Computed values

Ga3AlP2As2 (P3m1) by SCAN => calculated lowest direct band-gap energy E_dir 1.384 eV
rhombohedral Ca₂PI (R3̄m, No. 166), uniaxially strained by +2.4% along [112̄0], zero transverse strain by GLLB-SC => calculated lowest direct band-gap energy E_dir 3.725 eV
SnSi4C5 (P3m1), at 3 GPa by HSE06@PBE => calculated lowest direct band-gap energy E_dir 3.201 eV
In8Te2Se5S, sheet, +3% uniaxial strain in its plane, at right angles to a shortest lattice vector by PBE+D3(BJ) => calculated lowest direct band-gap energy E_dir 1.337 eV
monoclinic yttrium scandium aluminum nitride (YSc₄AlN₆) (Cm, No. 8) by AM05 (remark: doubtful: the gap is so narrow that the bands may be crossed or inverted) => calculated lowest direct band-gap energy E_dir 0.336 eV
trigonal CdZnNCl (P3m1, No. 156) by PBE0 => calculated lowest direct band-gap energy E_dir 0.828 eV
MgCdZn2Se4 (Pm) by HSE06@PBE => calculated lowest direct band-gap energy E_dir 2.114 eV
trigonal cadmium mercury zinc sulfide (CdHg₃Zn₂S₆) (P3m1, No. 156) by HSE06@PBE => calculated lowest direct band-gap energy E_dir 1.093 eV
Ge4SeTe3 (C2/m), at 2 GPa by GLLB-SC => calculated lowest direct band-gap energy E_dir 0.487 eV
orthorhombic aluminum zirconium oxide (Al₂ZrO₅) (Cmcm, No. 63), under biaxial strain of +1% in the (001) plane by LAK => calculated lowest direct band-gap energy E_dir 5.506 eV
Sc3BN4 (Pm), at 6 GPa by optB86b-vdW => calculated lowest direct band-gap energy E_dir 0.994 eV
tetragonal Pb₃STe₂ (I4/mmm, No. 139), under biaxial strain of +0.8% in the (001) plane by HSE03 => calculated lowest direct band-gap energy E_dir 0.679 eV
trigonal GaAlBN₃ (P3m1, No. 156), 4 GPa by HSE06@PBE => calculated lowest direct band-gap energy E_dir 4.670 eV
monoclinic barium aluminum zirconium oxide (BaAl₂ZrO₆) (P2₁/m, No. 11), 3 GPa by HSE06@PBE => calculated lowest direct band-gap energy E_dir 4.430 eV
zirconium tin sulfide (ZrSnS₄), sheet, lattice parameters set to ZrSnSe₄ values by PBEsol => calculated lowest direct band-gap energy E_dir 0.676 eV
4H-SiC (P63mc), at 9 GPa by GW (G0W0 from PBE) => calculated lowest direct band-gap energy E_dir 4.327 eV; vs lab value: SiC (cubic, F-43m) at ambient pressure: smallest direct gap = 6.0 eV (300 K)
tetragonal Sr₆CN₂Te (P4/mmm, No. 123), 2 GPa by PBE (remark: doubtful: the gap is so narrow that the bands may be crossed or inverted) => calculated lowest direct band-gap energy E_dir 0.138 eV
tetragonal PbTiO3 (P4mm) by HSE06 => calculated lowest direct band-gap energy E_dir 3.379 eV
monoclinic BiSbSe₂Te (P2/m, No. 10) by r2SCAN+D3(BJ) => calculated lowest direct band-gap energy E_dir 0.743 eV; vs lab value: BiSbSe2Te (tetradymite solid solution, R-3m): band gap = 0.3 eV (77 K, scanning tunneling spectroscopy)
tetragonal barium strontium hafnium oxide (Ba₂SrHf₃O₉) (P4/mmm, No. 123) by HSE06 => calculated lowest direct band-gap energy E_dir 5.407 eV
orthorhombic Cs₂Au₂I₃Cl₃ (Fmm2, No. 42), uniaxial strain ε = -1.2% along [001] by PBE => calculated lowest direct band-gap energy E_dir 0.984 eV
GeSb₂SeTe₃, sheet, uniaxial strain of +3.6% in the sheet plane, transverse to the shortest primitive vector, no Poisson relaxation by PBEsol => calculated lowest direct band-gap energy E_dir 0.602 eV
monoclinic HfTi₂SiO₈ (Pm, No. 6) by GW (G0W0 from PBE) => calculated lowest direct band-gap energy E_dir 3.519 eV
monoclinic HfSn₂SiO₈ (Pm, No. 6) by PBE0@PBE => calculated lowest direct band-gap energy E_dir 4.499 eV